LiCuZr4S8 (F-43m)
functional: DFT-PBEsol
volume: 19.9 Å³ per atom

aluminium antimonide (AlSb)
functional: r2SCAN+rVV10
volume: 29.3 Å³ per atom
measured: volume = 28.86 Å³/atom (diffraction)

La2AlGaS6 (P4/mmm, no. 123)
functional: MACE-MPA-0 (machine-learned potential)
volume: 20.8 Å³ per atom

VTaSe4 (P-6m2, no. 187), -0.8% biaxial strain in the (0001) plane
functional: PBE+D3(BJ)
volume: 19.6 Å³ per atom

GaAl7As8 (C2/m, no. 12), -2.25% uniaxial strain along [100]
functional: PET-OMAD-S (machine-learned potential)
volume: 18.0 Å³ per atom

copper(I) aluminate (CuAlO2) (I-42d, no. 122), +2.4% biaxial strain in the (001) plane
functional: rigid-ion Morse (force field)
volume: 9.4 Å³ per atom
measured: unstrained CuAlO2 (R-3m): volume = 10.04 Å³/atom (diffraction)

NiAuIn2 (P2/m, no. 10)
functional: DFT-PBEsol
volume: 19.3 Å³ per atom

ZrNbC2 (R-3m, no. 166)
functional: PET-MAD-S 1.6 (machine-learned potential)
volume: 12.0 Å³ per atom

Pt3Se4Te2 (P3m1, no. 156), +2% biaxial strain in the (0001) plane
functional: DFT (LDA)
volume: 20.8 Å³ per atom

Nb2MnCo3 (P6_3/mmc, no. 194)
functional: PET-OMat-S (machine-learned potential)
volume: 12.9 Å³ per atom

W2O3Se3 (Cmm2), at 0.5 GPa
functional: PET-OMat-S+D3(BJ) (machine-learned potential)
remark: doubtful: it relaxed to a cell whose proportions differ from the given one's by over 8%
volume: 25.9 Å³ per atom

CuAu-type NiPt, spins alternating (100) planes
functional: DFT-PBEsol
volume: 12.7 Å³ per atom

HfPtSe4 (P2/m, no. 10)
functional: PET-MAD-S 1.6+D3(BJ) (machine-learned potential)
volume: 23.1 Å³ per atom

MgZnSe2 (Pmn2_1, no. 31)
functional: DFT-PBEsol
volume: 24.2 Å³ per atom

Y2Sc2GaN5 (R3m, no. 160)
functional: SevenNet-l3i5 (machine-learned potential)
volume: 12.5 Å³ per atom

Ba3SnTi2O9 (P4/mmm, no. 123), +1.6% uniaxial strain along [001]
functional: PET-OMat-S (machine-learned potential)
volume: 13.8 Å³ per atom